Calculated properties

1. orthorhombic MnPBr(100) slab (#29), film thickness 8.8 Å: LDA (remark: not the ground state) magnetic moment per atom 0.99 μB/atom
2. rhombohedral ZnHgSeTe(112̄0) slab (#160), film thickness 6.6 Å: PBE+D4 EA 4.03 eV
3. zircon-type ThSiO₄(110) slab, film thickness 5.0 Å: r²SCAN+D3(BJ)-ATM surface formation energy 1.35 J/m²
4. orthorhombic NbPSe (#71): SevenNet-0 (machine-learned potential) ΔEf -0.77 eV atom⁻¹
5. GaS (R-3m), sheet, 2 layers: PBE+D3(BJ) avg. NN distance rNN 2.345 angstrom, vertical distance between the top and bottom atoms 12.32 angstrom, mean interlayer distance 7.700 angstrom
6. rhombohedral graphite (C), free-standing 2D crystal, number of layers: 2: LDA WF 4.46 eV [lab value: C (graphene, P63/mmc): work function = 4.34 eV (monolayer, film)]
7. monoclinic BiSb₃Se₄Te₂ (#6): r²SCAN directionally averaged hole effective mass (harmonic mean) 0.119 m0
8. hcp Al (P63/mmc), (0001) surface, 9.4 Å film: PET-MAD-S 1.6 (machine-learned potential) surface formation energy 0.93 J/m² [lab value: Al (Fm-3m): mean surface energy = 1.08 J/m² (polycrystal)]
9. orthorhombic Li₆Cl₄IBr (#65): LDA B0 34 GPa
10. ilmenite TiCdO₃(101̄1) slab (#148), film thickness 4.3 Å: revPBE (remark: doubtful: it includes the strain energy of another functional's geometry) surface formation energy 0.81 J/m²
11. TiSnS4 (Imma): LDA (remark: doubtful: it includes the strain energy of another functional's geometry) ΔEf -0.91 eV atom⁻¹
12. Ni₂Co, thin (0001)-oriented layer, approximately 12 Å thick, {111} in cubic notation, with ruthenium replacing the outermost nickel: optB88-vdW average DOS within approximately ±0.2 eV of the Fermi level 1.376 states/eV per atom, spin polarization near the Fermi level -27.62 %, highest spin magnetic moment among all atomic sites 1.232 μB
13. trigonal Pd₂Pt (#164), Pb_Pt defect, with 11.1% lead: PBE (remark: doubtful) average DOS within approximately ±0.4 eV of the Fermi level 1.369 states/eV per atom
14. rhombohedral ordered Zr₀.₅Ti₀.₅N (#166), Vac_Ti× defect, 32-site supercell: PBE average DOS within approximately ±0.4 eV of the Fermi level 0.317 states/eV per atom
15. cubic ordered AlAs₀.₂₅P₀.₇₅ (#215): PBEsol ρ 2.724 g/cm³, avg. NN distance rNN 2.383 angstrom, cell parameter a 5.519 angstrom, mean P–neighbor distance (4 nearest neighbors) 2.376 angstrom, mean As–neighbor distance (4 nearest neighbors) 2.432 angstrom
16. Sn2GeS5Se, sheet: PBE calculated bandgap 1.10 eV
17. tetragonal Ni₄ZnMgO₈ (#82): PBEsol ΔEf -1.23 eV atom⁻¹
18. Cd2PCl (P3m1), (11-20) surface, 6.4 Å film: SCAN EA 4.16 eV
19. GaSb, thin (110)-oriented layer, about 9 Å thick, with phosphorus in place of the outermost antimony: PBE EA 4.32 eV
20. tetragonal Al₂CuCo(110) slab (#123), film thickness 4.0 Å: PBEsol (remark: doubtful) magnetic moment per atom 0.17 μB/atom
21. orthorhombic ordered W₀.₅Mo₀.₅(010) slab (#65), film thickness 8.9 Å: EAM (force field) surface formation energy 2.38 J/m²
22. monoclinic ScInO₃ (#12): PBE0 calculated bandgap 5.31 eV
23. rhombohedral GaAlIn₂O₆ (#146): PBE CBM effective mass 0.23 m0
24. Zr2RuC (P63/mmc), neutral C vacancy, 32-atom cell: r²SCAN average DOS within approximately ±0.4 eV of the Fermi level 0.647 states/eV per atom
25. trigonal NiCrTe₂ (#164): PET-OMat-S (machine-learned potential) ΔEf -0.11 eV atom⁻¹
26. monoclinic KSbS₂ (#15): PBE cell parameter a 8.870 angstrom, cell length b 9.474 angstrom, unit-cell edge length c 6.977 angstrom [lab value: a = 8.75, b = 8.98, c = 6.84 Å (on the paper's own axes)]
27. rhombohedral SnTiMn₂O₆ (#146), In_Ti defect, 1/4 substitution: r²SCAN (remark: doubtful: it includes the strain energy of another functional's geometry) substitution energy 4.92 eV
28. tetragonal rutile VO₂(100) slab, film thickness 6.9 Å: PBE surface formation energy 0.54 J/m²
29. tetragonal PtSi₄ (#125): BLYP (remark: doubtful: it includes the strain energy of another functional's geometry) ΔEf 0.21 eV atom⁻¹
30. body-centered cubic K(001) slab, film thickness 10.4 Å: WC (remark: doubtful: it includes the strain energy of another functional's geometry) surface formation energy 0.13 J/m² [lab value: K (Im-3m): mean surface energy = 0.12 J/m²]
31. monoclinic Ga₃Al₃In₂As₈ (#5): SCAN calculated bandgap 0.75 eV
32. monoclinic Al₅Cu₃AuAg (#8): PBE mean Au–neighbor distance (11 nearest neighbors) 2.746 angstrom, mean Ag–neighbor distance (11 nearest neighbors) 2.743 angstrom